DFT results

TlI-type silver chloride was studied in DFT-r2SCAN, where its ρ equals 5.829 g cm⁻³, its avg. NN distance rNN equals 2.733 Å, its lattice parameter a equals 3.726 Å, its unit cell dimension b equals 11.11 Å, its c-axis length equals 3.944 Å and its shortest interatomic distance involving Ag equals 2.733 Å. In the lab, AgCl (cerargyrite, Fm-3m) shows a density of 5.56 g/cm³ (given as specific gravity).
ordered Sn0.25Ge0.25Si0.5O2 (Pmmm, No. 47) was studied in DFT-PBE, where its average volume per atom equals 9.7 Å^3/atom.
rutile germanium dioxide (P4_2/mnm, No. 136) (+1.6% uniaxial strain along [100], other dimensions held) was studied in HSE06@PBE, where its computed band gap equals 3.25 eV. Experiment gives unstrained GeO2 (rutile, P42/mnm) a band gap of 4.68 eV (10 K, optical absorption).
AgNaO (P4/mmm) was studied in DFT-PBEsol, where its softest optical mode frequency at q = 0 (negative if unstable) equals 65.32 cm-1.
Within DFT (LDA), CoPd2NiGe4 (Pm, No. 6) (at 6 GPa) is found to have a computed band gap of 0.00 eV.
Within DFT-r2SCAN, face-centered cubic ruthenium is found to have a C44 of 264.3 GPa, a Voigt-Reuss-Hill Poisson ratio ν_VRH of 0.250, a longitudinal wave speed cL in a polycrystal of 6.954 km/s, a polycrystalline transverse sound velocity of 4.014 km/s and a ΘD (elastic) of 556.4 K. As measured, Ru (P63/mmc) has a longitudinal speed of sound of 6530 m/s and a Debye temperature of 600 K (0 K). As measured, Ru (hcp, P63/mmc) has a Poisson's ratio of 0.25 (298 K, annealed) and a transverse speed of sound of 3740 m/s.
Within DFT-PBE, a sheet of GaTe is found to have an average in-plane Young's modulus of the sheet of 52.84 N/m.
Hf3SiO8 (C2/m, No. 12) was studied in optB88-vdW, where its mh* (harmonic average over directions) equals 2.511 m₀.
Within GFN1-xTB (tight binding), Co3NiSi8 (C2/m, No. 12) (-1% uniaxial strain along [010]) is found to have an average volume per atom of 13.9 Å^3/atom.
hcp iron was studied in DFT-PBE (remark: doubtful; without LO-TO splitting), where its ω_max(Γ) equals 324 cm-1.
Within DFT (LDA), ordered Mg0.75Zn0.25S (P3m1, No. 156) is found to have an effective mass of electrons of 0.22 m₀.
Within SevenNet-l3i5 (machine-learned potential), indium phosphide (InP) (P6_3/mmc, No. 194) is found to have an isotropic shear modulus μ (Hill approximation) of 13.72 GPa, an E_Hill of 38.57 GPa, an energy relative to wurtzite of 264.5 meV per atom, a Voigt-Reuss-Hill Poisson ratio ν_VRH of 0.405, a longitudinal wave speed cL in a polycrystal of 3.929 km/s and a polycrystalline transverse sound velocity of 1.569 km/s. Experimentally, InP (F-43m) has a shear modulus of 33 GPa, a Young's modulus of 89 GPa, a Poisson's ratio of 0.36, a longitudinal speed of sound of 4.99 km/s and a transverse speed of sound of 3.08 km/s.